Computed values

Ca<sub>2</sub>PI in R-3m, [11-20] axis strained uniaxially by +2.4% | HSE06@PBE | calculated minimum direct band gap 2.895 eV
HgCd<sub>2</sub>S<sub>3</sub> in P6<sub>3</sub>mc, with the lattice vectors of HgZn<sub>2</sub>S<sub>3</sub> | PBE0@PBE | calculated minimum direct band gap 2.294 eV
MgSn5O6 in P4mm | rev-vdW-DF2 | calculated minimum direct band gap 1.521 eV
TaNbO<sub>5</sub> in Pm, +2% [001] uniaxial strain, lateral dimensions fixed | r2SCAN | calculated minimum direct band gap 3.190 eV
Al<sub>5</sub>InWO<sub>12</sub> in P1, biaxial ε<sub>∥</sub> = +1%, (001) plane | HSE06@PBE | calculated minimum direct band gap 4.873 eV
NaLiBi2O6 in Cmmm, on the lattice of NaLiNb2O6 | r2SCAN | calculated minimum direct band gap 0.694 eV
sinoite (disilicon dinitride oxide), biaxial ε<sub>∥</sub> = +1.2%, (010) plane | PBE+D4 | calculated minimum direct band gap 5.585 eV
hexagonal H<sub>2</sub>CdO<sub>2</sub>, ε<sub>biax</sub> = -2.4% in the (0001) plane, all other strains zero | PBEsol+D3(BJ) | calculated minimum direct band gap 2.010 eV
CdGa<sub>2</sub>SnO<sub>6</sub> in P-3m1, with the lattice vectors of CdAl<sub>2</sub>SnO<sub>6</sub> | r2SCAN+rVV10 (remark: doubtful: the gap is so narrow that the bands may be crossed or inverted) | calculated minimum direct band gap 0.038 eV
W<sub>2</sub>MoO<sub>9</sub> in P-3m1 | TPSS | calculated minimum direct band gap 0.598 eV
lanthanum orthotantalate (LaTaO<sub>4</sub>) in P2/c | HSE06@PBE | calculated minimum direct band gap 6.139 eV
Y<sub>3</sub>TlZnP<sub>4</sub> in P-43m, +1.6% [111] uniaxial strain, lateral dimensions fixed | PBE | calculated minimum direct band gap 1.825 eV
GeSi<sub>2</sub>N<sub>4</sub> in Pm | HSE06@PBE | calculated minimum direct band gap 5.314 eV
ordered Mg<sub>0.5</sub>Zn<sub>0.5</sub>O in P3m1 | HSE06 | calculated minimum direct band gap 3.008 eV; vs experiment: Mg0.5Zn0.5O (alloy, P63mc): band gap 4.5 eV (film)
ordered Rb<sub>0.5</sub>Li<sub>0.5</sub>CdCl<sub>3</sub> in P4/mmm, external pressure of 3 GPa | HSE06 | calculated minimum direct band gap 4.316 eV
ZrGe<sub>3</sub>O<sub>8</sub> in C222, biaxial ε<sub>∥</sub> = +0.5%, (001) plane | HSE06@PBE | calculated minimum direct band gap 3.899 eV
ordered Ga<sub>0.25</sub>Al<sub>0.75</sub>Sb in Cc | r2SCAN | calculated minimum direct band gap 1.113 eV
Ag<sub>4</sub>BN<sub>2</sub>Cl in P4/mmm | PBE | calculated minimum direct band gap 0.289 eV
ReSTe in F-43m | HSE06 | calculated minimum direct band gap 1.124 eV
2H-silver gallate, ε<sub>biax</sub> = -3.6% in the (0001) plane, all other strains zero | PBE+D3(BJ) | calculated minimum direct band gap 1.754 eV; vs experiment: unstrained AgGaO2 (Pna21): band gap 2.19 eV (powder)
CaSnZnO<sub>3</sub> in P4mm | r2SCAN | calculated minimum direct band gap 0.835 eV
rock salt rubidium chloride in Fm-3m, biaxial ε<sub>∥</sub> = +3%, (001) plane | GW (G0W0 from PBE) | calculated minimum direct band gap 7.593 eV; vs experiment: unstrained RbCl (NaCl structure, Fm-3m): band gap 8.5 eV
PbSb2O6-type SrSb2O6 in P-31m | HSE06@PBE | calculated minimum direct band gap 4.664 eV
Y<sub>3</sub>BiO<sub>4</sub>Se<sub>2</sub> in Amm2, biaxial ε<sub>∥</sub> = -1%, (010) plane | PBE0@PBE | calculated minimum direct band gap 3.772 eV